Computed values

ordered NiGe$_{0.5}$Si$_{0.5}$ in P2$_1$/m / DFT-LDA / DOS within ~0.2 eV of E$_F$: 0.288 states/eV per atom
SnTiSr$_2$O$_6$ in I4/m, pressurized to 6 GPa / r2SCAN meta-GGA / unit cell dimension a: 5.542 Å / lattice parameter c: 7.970 Å / volumetric mass density: 5.939 g cm⁻³ / average nearest-neighbor distance: 2.079 Å
Ga$_9$Ni$_2$La$_3$ in Immm / DFT (PBE) / volume: 19.5 A^3/atom
NiCu$_2$Te$_3$ in P$\bar{6}$m2 / SevenNet-0 (machine-learned potential) / formation energy from the elements: -0.01 eV/atom
ordered Si$_{0.5}$Ge$_{0.5}$ in P6$_3$mc, (11$\bar{2}$0) biaxial strain, ε = -3% / PET-OMAD-S (machine-learned potential) (remark: without LO-TO splitting) / highest optical phonon frequency at Γ: 497 cm⁻¹ [observed: Si0.5Ge0.5 (diamond-type random alloy, Fd-3m): highest zone-centre phonon = 490 cm⁻¹ (film, 300 K, Raman scattering)]
rock-salt SrO in Fm$\bar{3}$m / rigid-ion Morse (force field) / polycrystalline longitudinal sound velocity: 5.102 km s⁻¹ / transverse wave speed c$_T$ in a polycrystalline solid: 2.868 km s⁻¹ / Debye temperature from elastic constants: 369.3 K [observed: longitudinal speed of sound = 5.761 km/s (240 K, Hill average of single-crystal elastic constants), transverse speed of sound = 3.435 km/s (rock salt, single crystal, 298 K, Hill average from single-crystal constants, ultrasonic pulse), Debye temperature = 446 K (rock salt, calorimetric, from very high temperature heat capacity)]
B1 InN / rev-vdW-DF2 / volume: 13.1 A^3/atom [observed: InN (P63mc): volume = 15.39 Å³/atom (diffraction)]
1T-HfSe$_2$ in P$\bar{3}$m1 / rev-vdW-DF2 / volume: 25.2 A^3/atom
24R-SiC, +2.4% (10$\bar{1}$0) biaxial strain, out-of-plane dimension fixed / DFT (PBE) / strain energy per atom: 19.92 meV per atom / average in-plane stress (tensile positive): 12.13 GPa
Co$_2$Li$_9$Ba in P6/mmm / LAK (remark: doubtful: it includes the strain energy of another functional's geometry) / formation energy from the elements: 0.29 eV/atom
InB$_7$N$_8$ in Cmm2 / PBE+D3(BJ) / volume: 9.8 A^3/atom
BeAu2 in I4/mmm / DFT (PBEsol) / DOS within ~0.2 eV of E$_F$: 0.238 states/eV per atom / average v$_F$: 11.28 10⁵ m/s / temperature of fusion (T$_{fus}$): 828.7 K
Pd$_2$FeMn in I$\bar{4}$m2 / r²SCAN+rVV10 / volume: 14.1 A^3/atom
Pt6BiSb in I4mm / WC / calculated band-gap energy: 0.00 eV
La$_2$CF in R$\bar{3}$m / SevenNet-l3i5 (machine-learned potential) / bulk modulus K: 74 GPa
InAl$_5$Sb$_6$ in P31m, +2% (0001) biaxial strain, out-of-plane dimension fixed / PET-OMat-S (machine-learned potential) / strain energy per atom: 8.406 meV per atom / average in-plane stress (tensile positive): 2.079 GPa